Calculated properties

Compound; Space group; System; Theory; Mean atomic volume [Å3/atom]; observed
SnCd3Se2Te2; P4mm, no. 99; -1.6% axial strain in the [110] direction; rev-vdW-DF2; 26.4; -
Ba3RhNbO7; I4mm; +1.2% biaxial strain in the (100) plane; DFT-PBEsol; 14.9; -
Hf3SSe5; R3, no. 146; -; PET-OMat-S+D3(BJ) (machine-learned potential); 23.9; -
Sn5Ge3; Cm, no. 8; -; DFT-r2SCAN; 30.4; -
LuAgOS; I-4m2, no. 119; -; SevenNet-0 (machine-learned potential); 17.4; -
Sr2ZrPbO6; P4/mmm; -; AM05; 14.6; -
BiSbSeTe2; Imm2, no. 44; -; rev-vdW-DF2; 32.0; -
CuIn4; C2/m, no. 12; -; DFT-PBE; 24.2; -
Mo4S6SeTe; Pm, no. 6; P = 8 GPa; GFN1-xTB (tight binding); 16.6; -
tetragonal LaOF; P4/nmm, no. 129; -; PET-OMat-S+D3(BJ) (machine-learned potential); 15.9; volume = 16.32 Å³/atom (diffraction)
AsTe; Fm-3m, no. 225; +2.4% axial strain in the [111] direction; CHGNet 0.3.0 (machine-learned potential); 26.1; -
Ti3Al3C5; P63/mmc; -; PET-OMAD-S (machine-learned potential); 10.5; -
CuCd; Pm-3m, no. 221; -; DFT-r2SCAN; 15.6; -
AgSbBr4; P2/m, no. 10; P = 1 GPa; DFT-PBE; 31.2; -
B1 HfC; -; -1% axial strain in the [001] direction; TPSS; 12.4; -
rock-salt NaCl; Fm-3m; -; DFT-PBEsol; 22.2; volume = 22.43 Å³/atom (diffraction)